First-principles data

RPBE gives monoclinic bismuth iron molybdate a volume of 15.2 Å³ per atom.

r2SCAN0 gives Heusler Ni₂VSn a volume of 13.7 Å³ per atom. Measurements on it find a volume of 13.74 Å³/atom (diffraction).

DFT (PBEsol) gives KIn(TeO₃)₂ [Pnma, orthorhombic] a volume of 15.9 Å³ per atom. In experiments on it, the volume is 16.01 Å³/atom (298 K, diffraction).

DFT (PBE) gives D023 zirconium trialuminide a volume of 17.5 Å³ per atom. In the lab, it shows a volume of 17.26 Å³/atom (diffraction).

LAK predicts that Tl₂CdSnSe₄ [I-42m, tetragonal] has a volume of 31.3 Å³ per atom.

HSE06 hybrid DFT predicts that beta-disodium disulfide has a volume of 22.3 Å³ per atom. As measured, Na2S2 (R-3m) has a volume of 26.23 Å³/atom (diffraction).

r2SCAN+rVV10 predicts that L12 LuPd₃ has a volume of 16.4 Å³ per atom. In the lab, LuPd3 (Pm-3m) shows a volume of 16.43 Å³/atom (diffraction).

vdW-DF3-opt2 predicts that 211 MAX phase Ta₂AlC has a volume of 14.3 Å³ per atom.

r2SCAN+rVV10 predicts that Nb₅Ga₃ [I4/mcm, tetragonal] has a volume of 16.7 Å³ per atom. Measurements on Nb5Ga3 (I4/mcm) find a volume of 16.78 Å³/atom (diffraction).

r2SCAN0 predicts that C15 ZrZn₂ has a volume of 16.7 Å³ per atom. As measured, ZrZn2 (Fd-3m) has a volume of 16.86 Å³/atom (diffraction).

PBE+D3 predicts that antifluorite dipotassium oxide has a volume of 21.5 Å³ per atom. When it is measured, the volume is 22.22 Å³/atom (diffraction).

DFT (PBE) gives calcium acetylide (CaC₂) [I4/mmm, tetragonal] a volume of 16.1 Å³ per atom. As measured, CaC2 (P-1) has a volume of 16.32 Å³/atom (diffraction).